Computed values

Task: estimate the r²SCAN+SOC result for monoclinic ZrTa$_2$MoSi$_2$ (Cm, No. 8).
Answer: formation energy -0.6 eV per atom

Task: estimate the optB86b-vdW result for Sr4OSe3 (R-3m) (remark: doubtful: it includes the strain energy of another functional's geometry).
Answer: formation energy -2.2 eV per atom

Q: What does r²SCAN+D3(BJ)+SOC give for rhombohedral HgIn$_4$Sb$_4$S (R3m, No. 160)?
A: The formation energy is -0.2 eV per atom.

As measured, HfSiO4 (I41/amd) has a formation enthalpy of -3.542 eV/atom (powder, 298 K, drop solution calorimetry).
Task: estimate the SevenNet-l3i5 (machine-learned potential) result for cubic hafnium silicate (F$\bar{4}$3m, No. 216).
Answer: formation energy -3.1 eV per atom

Q: What does hybrid DFT (HSE06) give for monoclinic Cu$_2$ZnIn$_2$Se$_5$ (Cm, No. 8)?
A: The formation energy is -0.6 eV per atom.

Task: estimate the DFT (PBEsol) result for cubic ScZrGe$_4$ (F$\bar{4}$3m, No. 216).
Answer: formation energy -0.2 eV per atom

Q: What does DFT (r2SCAN) give for monoclinic ordered Li$_2$Sn$_{0.5}$Si$_{0.5}$S$_3$ (Cm, No. 8)?
A: The formation energy is -1.1 eV per atom.

Task: estimate the MACE-MPA-0 (machine-learned potential) result for KBi2NbO6 (C2/m).
Answer: formation energy -2.0 eV per atom

Q: What does OFR2 give for hexagonal ordered TiAgIn$_{0.5}$Ga$_{0.5}$ (P$\bar{6}$m2, No. 187) (remark: doubtful: it includes the strain energy of another functional's geometry)?
A: The formation energy is -0.1 eV per atom.

Task: estimate the hybrid DFT (HSE06) result for GaBAsSb (Cc).
Answer: formation energy 0.0 eV per atom

Q: What does hybrid DFT (HSE06) give for In3AlSb3As (Cm)?
A: The formation energy is -0.3 eV per atom.

Q: What does RPA@r²SCAN give for Li3NbO4 (C2/m)?
A: The formation energy is -2.5 eV per atom.

Q: What does DFT (PBEsol) give for Zn5S2Se3 (Imm2)?
A: The formation energy is -0.7 eV per atom.

Task: estimate the OFR2 result for monoclinic GaBrI$_2$ (C2/m, No. 12) (remark: doubtful: it includes the strain energy of another functional's geometry).
Answer: formation energy -0.8 eV per atom

Q: What does DFT (PBEsol) give for orthorhombic ordered Mg$_{0.2}$Cd$_{0.4}$Zn$_{0.4}$Se (Imm2, No. 44)?
A: The formation energy is -0.7 eV per atom.

Task: estimate the DFT (LDA) result for MgLu2Al7 (P-4m2).
Answer: formation energy -0.2 eV per atom

Q: What does RPA@r²SCAN give for tetragonal ordered Sc$_{0.25}$In$_{0.25}$Ga$_{0.5}$N (I$\bar{4}$, No. 82)?
A: The formation energy is -0.7 eV per atom.

Q: What does DFT (r2SCAN) give for Ag2ZnCl4 (I-42m)?
A: The formation energy is -0.9 eV per atom.

Task: estimate the DFT (r2SCAN) result for TiAgAl (Immm).
Answer: formation energy -0.2 eV per atom

Q: What does BEEF-vdW give for Ti4MoAl3 (P4/mmm)?
A: The formation energy is -0.3 eV per atom.

Task: estimate the MACE-MPA-0 (machine-learned potential) result for tetragonal ordered SrI$_{0.5}$Br$_{1.5}$ (P$\bar{4}$m2, No. 115).
Answer: formation energy -2.2 eV per atom

Task: estimate the r²SCAN+D3(BJ) result for CsCdTlF4 (I4mm).
Answer: formation energy -2.5 eV per atom

Task: estimate the PET-OMAD-S (machine-learned potential) result for monoclinic ordered PbZnSe$_{1.5}$Te$_{0.5}$ (Cm, No. 8).
Answer: formation energy -0.4 eV per atom

Q: What does DFT (PBEsol) give for orthorhombic ScIn$_2$S$_4$ (Imma, No. 74)?
A: The formation energy is -1.0 eV per atom.

Q: What does DFT (PBEsol) give for Ta2Mo2CN3 (Pmm2)?
A: The formation energy is -0.7 eV per atom.

Task: estimate the DFT (r2SCAN) result for tetragonal ordered GaP$_{0.2}$Sb$_{0.8}$ (I$\bar{4}$, No. 82).
Answer: formation energy -0.3 eV per atom

Task: estimate the hybrid DFT (HSE06) result for trigonal MgScPt$_2$Ga$_2$ (P$\bar{3}$m1, No. 164) (remark: doubtful: it includes the strain energy of another functional's geometry).
Answer: formation energy -1.0 eV per atom

Q: What does DFT (PBEsol) give for tetragonal BaGa$_3$Sn (I4mm, No. 107)?
A: The formation energy is -0.5 eV per atom.

Task: estimate the vdW-DF3-opt1 result for Cs2Te5 (C2/m) (remark: doubtful: it includes the strain energy of another functional's geometry).
Answer: formation energy -0.6 eV per atom

Q: What does SG4 give for BaSrIn2N2 (Imma)?
A: The formation energy is -0.4 eV per atom.

Task: estimate the OFR2 result for tetragonal HfV$_3$Pt$_4$ (I4mm, No. 107).
Answer: formation energy -0.5 eV per atom

Task: estimate the PET-OMat-S (machine-learned potential) result for In3GaPSb3 (R3m).
Answer: formation energy -0.1 eV per atom